Calculated properties

Q: What does r2SCAN give for HoPtAs (P6₃/mmc, hexagonal) (remark: 4f levels left out)?
A: The theoretical band-gap energy is 0.00 eV.

Task: estimate the HSE06 result for MgCN₂ (R3̄m, rhombohedral).
Answer: theoretical band-gap energy 5.15 eV

Q: What does r2SCAN+rVV10 give for HfZnAl₂ (P4/mmm, tetragonal)?
A: The theoretical band-gap energy is 0.00 eV.

Task: estimate the HSE06 result for Y₂Si₃O₃N₄ melilite.
Answer: theoretical band-gap energy 4.10 eV

Task: estimate the HSE06 result for TlAsF₆ (R3̄, rhombohedral).
Answer: theoretical band-gap energy 6.00 eV

Task: estimate the HSE06 result for Pb₉(ClO₄)₂F₁₆ (R3̄, rhombohedral).
Answer: theoretical band-gap energy 6.11 eV

Q: What does HSE06 give for CdZnSe₂ (P4̄m2, tetragonal)?
A: The theoretical band-gap energy is 1.84 eV.
Experiment gives CdZnSe2 (alloy, F-43m) a band gap of 2.1 eV (experimental value quoted from Adachi's 2009 compilation).

Task: estimate the r2SCAN+rVV10 result for SnSiSe3 (C2/m).
Answer: theoretical band-gap energy 0.98 eV

Task: estimate the r2SCANh result for CdZn₂S₃ (Cc, monoclinic).
Answer: theoretical band-gap energy 2.83 eV

Task: estimate the HSE06 result for LiCaP (Pnma).
Answer: theoretical band-gap energy 2.03 eV

Task: estimate the r2SCAN result for Y₄Pd₃Al₁₆ (P4/mmm, tetragonal).
Answer: theoretical band-gap energy 0.00 eV

Q: What does HSE06 give for Lu2ZrO5 (C2/m)?
A: The theoretical band-gap energy is 5.21 eV.